DFT results

DD-RSH-CAM run on magnesium metagermanate (MgGeO3) (space group P21/m), at 2 GPa finished: calculated band gap = 7.40 eV; vs experiment: MgGeO3 (Pbca) at ambient pressure: optical gap = 5.68 eV (polycrystal, 295 K, diffuse reflectance)
hybrid DFT (HSE06) run on Hf2TiRuO8 (space group C2/m) finished: calculated band gap = 1.99 eV
TASK run on CsCN5O2 (space group Cc) finished: calculated band gap = 3.44 eV
DFT (r2SCAN) run on In2Al4N3As3 (space group P3m1), constrained to the Ga2Al4N3As3 lattice finished: calculated band gap = 0.00 eV
DFT (r2SCAN) run on LiRuO3 (space group R-3) (remark: doubtful: the gap is so narrow that the bands may be crossed or inverted) finished: calculated band gap = 0.02 eV
DFT-PBEsol run on W3MoO12 (space group I4mm), biaxial ε_∥ = -2%, (110) plane finished: calculated band gap = 0.32 eV
PBEsol+DMFT run on Cs2NaCrF6 (space group Fm-3m) finished: calculated band gap = 5.03 eV
r²SCANh run on Ca2Lu3ScO8 (space group Cm) finished: calculated band gap = 4.32 eV
hybrid DFT (HSE06) run on Hf3Zr6Ti3Fe2Se4 (space group P31m), at 1.5 GPa finished: calculated band gap = 0.00 eV
r²SCAN+D3(BJ) run on C13H10N4Te5 (space group C2), -0.75% biaxial strain in the (010) plane finished: calculated band gap = 1.36 eV
M05 run on LaOBr (space group P4/nmm), on the lattice of YOBr finished: calculated band gap = 6.09 eV; vs experiment: unstrained LaOBr (P4/nmm): optical gap = 5.35 eV (powder, diffuse reflectance edge)
PBE0-1/3 run on Al7P4As3 (space group R3m) finished: calculated band gap = 3.11 eV